Simulation summary

Co1 Ge1 Ta1 [P4/nmm], uniaxial strain ∥ [001]: +0.75%
functional: r2SCAN+SOC
V/N: 14.0 Å3/atom

Fe1 Mn1 O3 [R3]
functional: MS1
remark: doubtful: it includes the strain energy of another functional's geometry
heat of formation: -1.67 eV atom⁻¹

As1 Bi2 H3 Sr3 Zn3 [R3]
functional: MGGAC
remark: doubtful
effective mass of electrons: 0.15 mₑ

ordered BeS0.5Se0.5 [I-42d], at 5 GPa
functional: r2SCAN
relative change in volume ΔV/V0: -4.993 %

Ag2 Hg1 S4 Sn1 [I-42m], uniaxial strain ∥ [001]: -0.5%
functional: r2SCAN+SOC
E_strain: 0.052 meV per atom
uniaxial normal stress (compression negative): -0.135 GPa

As2 Cr3 O2 Sr2 [I-4m2], at 12 GPa
functional: PBEsol+SOC
DOS within ~0.2 eV of EF: 0.324 states/eV per atom
maximum local spin moment: 2.839 Bohr magnetons
largest single-atom μ_orb (magnitude): 0.036 Bohr magnetons
observed: As2 Cr3 O2 Sr2 (I4/mmm) at ambient pressure: ordered moment = 2.19 μB (for Cr, 4 K, neutron powder diffraction)

F3 Ge1 [Fm-3m]
functional: SCAN+rVV10
V/N: 16.1 Å3/atom

C1 Mo1 V1 [P2_1/m]
functional: LDA
DOS within ~0.2 eV of EF: 0.486 states/eV per atom

ordered Al0.2Ga0.8Sb0.4As0.6 [Cm]
functional: PBEsol
longitudinal sound speed in the polycrystalline material: 4.633 km s⁻¹
polycrystalline transverse sound velocity: 2.674 km s⁻¹
elastic-constant Debye temperature TD: 302.6 K

AgRhPbS4 [Imma]
functional: r2SCAN
theoretical density: 6.096 g/cm3
average nearest-neighbor distance ⟨dNN⟩: 2.453 Å
lattice parameter along the a axis: 7.329 Å
cell parameter along the b axis: 7.617 Å
lattice constant c: 10.66 Å
mean bond length between the Pb site and its 6 nearest neighbours: 2.673 Å

Nb1 Ru1 Ta2 [P4/mmm], under biaxial strain of -2.25% in the (100) plane
functional: PBEsol
DOS within ~0.2 eV of EF: 0.516 states/eV per atom
mean carrier speed at the Fermi energy: 5.538 10⁵ m/s
E_strain: 19.00 meV per atom
⟨σ∥⟩ (tension positive): -8.746 GPa

BaSiO3 (barium metasilicate) [R-3m], uniaxial strain ∥ [1-100]: -3%
functional: PBEsol
E_strain: 8.209 meV per atom
uniaxial normal stress (compression negative): -7.620 GPa

SnGePb6 [P3m1]
functional: MS1
remark: doubtful: it includes the strain energy of another functional's geometry
heat of formation: 0.22 eV atom⁻¹

Be1 Mg1 Se2 [Pmc2_1]
functional: PBEsol
calculated energy gap: 2.75 eV

La1 P4 Y3 [Pm-3m]
functional: PBEsol
V/N: 23.2 Å3/atom

BaCuSi2 [R-3m]
functional: r2SCAN
ab-plane electron-phonon resistivity at 300 K: 30.10 μΩ-cm
phonon resistivity ρph parallel to c at T = 300 K: 55.72 μΩ-cm
total EPC strength λ: 0.484
electron mean free path at 300 K: 6.633 nm